Computed values

| crystal | symmetry | case | theory | remark | result | measured |
|---|---|---|---|---|---|---|
| Mn11Pb8 | Pnma | (001) surface | r²SCAN | - | surface energy 0.68 J/m2 | - |
| hexagonal Ce5AgSn3 | P6_3/mcm | - | r2SCAN+rVV10 | - | net moment 0.78 μB/atom | - |
| monoclinic Ac5Te7 | C2/m | - | r2SCAN+rVV10 | - | bulk modulus 45 GPa | - |
| orthorhombic CaVO3 | Pnma | (110) surface | r²SCAN | perhaps lowered by a distortion | surface energy 1.05 J/m2 | - |
| ZnBeO2 | I-42d | - | r2SCAN+rVV10 | - | bulk modulus 186 GPa | - |
| monoclinic RhSbAs(100) surface | P2_1/c | - | r²SCAN | - | surface energy 1.07 J/m2 | - |
| orthorhombic Mg2Ru5B4 | Pbam | - | r²SCAN | - | net moment 0.00 μB/atom | - |
| tetragonal pentaniobium trisilicide | I4/mcm | - | r²SCAN | - | bulk modulus 205 GPa | - |
| tetragonal AgCd2AlS4(101) surface | I-42m | - | r²SCAN | - | ionization energy 6.02 eV | - |
| tetragonal Cs2MgCl4 | I4/mmm | - | r²SCAN | - | density 3.25 g/cm³; energy above competing phases -4 meV/atom; cohesive energy 3.46 eV/atom | - |
| cubic Ca26NiO27 | Fm-3m | - | r²SCAN | the magnetic order is undecided | largest atomic moment 1.66 μB; magnetisation 0.03 T; lead of parallel spins over the best other order 0.0 meV per magnetic atom | - |
| hexagonal Sc4SbS3(10-11) surface | P6_3/mmc | - | r²SCAN | - | surface energy 0.95 J/m2 | - |
| monoclinic Mg4Ag2Ga5(10-1) surface | P2/m | - | r²SCAN | - | surface energy 0.77 J/m2 | - |
| rhombohedral Sm2FeIr3(01-15) surface | R-3m | - | r²SCAN | - | surface energy 1.89 J/m2 | - |
| tetragonal Cu2GaBSe4 | I-4 | - | HSE06+D3 | - | calculated band gap 2.35 eV | - |
| orthorhombic calcium orthogermanate | Imma | - | HSE06 | - | calculated least direct gap 4.95 eV | - |
| La3CuGeS7 | P63 | - | r²SCAN | - | energy of formation -1.81 eV/atom | - |
| orthorhombic Ta6Nb5Rh | Immm | - | r²SCAN | - | adsorption energy of F by r2SCAN -2.197 eV | - |
| tetragonal zinc diarsenide(211) surface | I4_122 | - | r2SCAN+rVV10 | - | surface energy 0.69 J/m2 | - |
| orthorhombic Y2ZnSi3 | Fddd | - | r²SCAN | - | net moment 0.00 μB/atom | - |
| monoclinic Zn2Ta2VO8(100) surface | C2/c | - | HSE06, as a correction to r2SCAN+rVV10 | - | ionisation energy by HSE06 3.46 eV; electron affinity by HSE06 at the most stable face 1.37 eV | - |
| triclinic Al11O15N(110) surface | P1 | - | r2SCAN+rVV10 | may be polar | surface energy 1.97 J/m2 | - |
| tetragonal Ge5Te4Se | I4/mmm | - | r2SCAN+rVV10 | - | volume 25.4 Å³/atom | - |
| monoclinic MgCdZn2S4 | Pc | - | r2SCAN+rVV10 | - | density 3.83 g/cm³; energy above competing phases 22 meV/atom; cohesive energy 3.44 eV/atom | - |
| tetragonal Ti4ZnAl11 | P4/mmm | - | r²SCAN | - | volume 15.4 Å³/atom | - |
| orthorhombic Sc3InS(101) surface | Pnma | - | r²SCAN | - | adsorption energy of whole NH3 in r2SCAN -1.13 eV | - |
| monoclinic HfTi5C3 | C2/m | - | r²SCAN | - | bulk modulus 147 GPa | - |
| monoclinic In4Sb2S9 | P2_1/m | - | r2SCAN+rVV10 | - | volume 23.7 Å³/atom | - |
| Ba3(PO4)2 | R-3m | (0001) surface, atoms: as cut | r²SCAN | - | semilocal ionisation energy 3.84 eV; semilocal electron affinity -2.10 eV | - |
| tetragonal Sr2NiTaO6 | I4/m | - | r²SCAN | - | density 7.07 g/cm³; energy above competing phases 28 meV/atom; cohesive energy 6.07 eV/atom; states at Fermi level 0.08 per eV per atom | - |
| 5H-BaVO3 | - | - | r²SCAN | - | shear modulus 65 GPa; Young's modulus 165 GPa | - |
| cubic BaSnO3 | Pm-3m | start: r²SCAN | GW (G0W0@r2SCAN) | - | calculated band gap 3.11 eV | band gap = 2.95 eV (cubic perovskite, single crystal, optical transmission) |